Calculated properties

Crystal & Space group & System & Functional & Remark & Result & measured \\
\hline
LiTaO₃ & R3̄c & at 8 GPa & PBEsol & - & mean electron mass 0.65 m_e & - \\
SnPS3 & Pc & - & r2SCAN+rVV10 & - & hole mass (harmonic mean over directions) 0.738 m_e & - \\
Ba₂Zr₇O₁₆ & R3̄ & - & PBEsol & - & density 5.955 g/cm³; mean distance to the nearest neighbour 2.136 Å; lattice constant a 6.455 Å; lattice constant c 27.10 Å; mean distance from the Ba site to its 8 nearest neighbours 2.684 Å & - \\
Nb₃Mo₃PtAl & Pmm2 & -2.25% biaxial strain in the (100) plane & PBEsol & - & longest distance from Nb to its first shell of neighbours 3.098 Å; strain normal to the (100) plane 1.438 % & - \\
CuNi₂O₄ & Fd3̄m & - & LDA & doubtful: a missing or small moment may come from starting with too little spin, or none & density of states within about 0.4 eV of the Fermi level 0.582 states/eV per atom & - \\
TaW₂ & Fmmm & - & PET-OMAD-S (machine-learned potential) & - & volume 16.3 Å³/atom & - \\
Al5As2Sb3 & I-4m2 & +1% biaxial strain in the (001) plane & mBJ & - & computed band gap 1.44 eV & - \\
SrZrO3 & Pm-3m & on the lattice of SrRuO3 & PBE & - & mean distance to the nearest neighbour 2.146 Å; mean distance from the Zr site to its 6 nearest neighbours 1.981 Å & - \\
α-MoTe₂ & - & at 1 GPa & HSEsol & - & computed band gap 1.03 eV & MoTe2 (P63/mmc) at ambient pressure: band gap = 1.0 eV (single crystal, resistivity versus temperature) \\
CoNiGeSi & Pm & - & PBEsol & - & lattice constant a 5.243 Å; lattice constant b 3.208 Å; lattice constant c 5.835 Å; density 7.389 g/cm³; mean distance to the nearest neighbour 2.282 Å; β of the conventional cell 90.27 ° & - \\
HfZr₂TiO₈ & Pm & -1% uniaxial strain along [001] & PBEsol & - & volume 19.7 Å³/atom & - \\
FeCu₃Co₄Mn₄Ni₄ & I4mm & at 5 GPa & PBE & - & volume 11.2 Å³/atom & - \\
Si₂GeSn & P4̄m2 & -2% uniaxial strain along [001] & GFN1-xTB (tight binding) & without LO-TO splitting & top optical phonon 354 cm-1 & - \\
LiAuSe & P63/mmc & - & PBEsol & doubtful & density 8.071 g/cm³; lattice constant c 7.094 Å & - \\
CdSn2ZnO4 & P4mm & at 2 GPa & PBE+D3(BJ) & - & volume 14.7 Å³/atom & - \\
ScC₂ & P6/mmm & - & PBE & - & energy of formation 0.36 eV/atom & - \\
Mg₇MnAs₄ & P4̄2m & at 1 GPa & PBE & - & volume 22.6 Å³/atom & - \\
PdNiGeSi & Pmc2₁ & +2% biaxial strain in the (001) plane & PBE & - & volume 14.7 Å³/atom & - \\
TaTiCN & P3m1 & on the lattice of TaMoCN & optB86b-vdW & doubtful & mean Fermi velocity 3.221 10⁵ m/s & - \\
CdZn2O3 & C2 & - & PBE & - & energy of formation -1.34 eV/atom & - \\
anatase TiO₂ & I4₁/amd & -2% uniaxial strain along [001] & LDA & - & volume 11.0 Å³/atom & unstrained TiO2 (I41/amd): volume = 11.35 Å³/atom (298 K, diffraction) \\
tetragonal BaFe2As2 & I4/mmm & +1.6% uniaxial strain along [001] & PBE & - & volume 20.3 Å³/atom & unstrained BaFe2As2 (I4/mmm): volume = 20.43 Å³/atom (293 K, diffraction) \\
MnFePd₂ & Pmmm & - & MACE-MPA-0 (machine-learned potential) & not the ground state & volume 14.5 Å³/atom & - \\
SrSnO₃ & Imma & -1.5% biaxial strain in the (001) plane & TPSS & - & computed band gap 1.95 eV & unstrained SrSnO3 (Pnma): band gap = 3.9 eV (powder, 295 K, UV-Vis-NIR reflectance) \\
InPbSe & R-3m & - & rev-vdW-DF2 & - & energy of formation -0.11 eV/atom & - \\
AgGaSiO₄ & I2₁2₁2₁ & at 3 GPa & B3LYP & - & computed smallest direct gap 3.197 eV & - \\
SnZrS₂Te₂ & - & 2D form & rev-vdW-DF2 & doubtful & work function 4.51 eV & - \\
NaAgIn2S4 & C2/m & at 2 GPa & HSE06@PBE & - & computed band gap 2.06 eV & - \\
Ba₂SrTi₃O₉ & Cmmm & - & rigid-ion Morse (force field) & - & bulk modulus 164 GPa & - \\
NbW₃Te₈ & Pmm2 & - & optB88-vdW & - & energy of formation -0.15 eV/atom & - \\
VSe & Cmcm & at 8 GPa & LDA & - & net moment 0.00 μB/atom & - \\
NbW₂MoS₈ & P6̄m2 & - & r2SCAN+rVV10 & - & energy of formation -1.07 eV/atom & - \\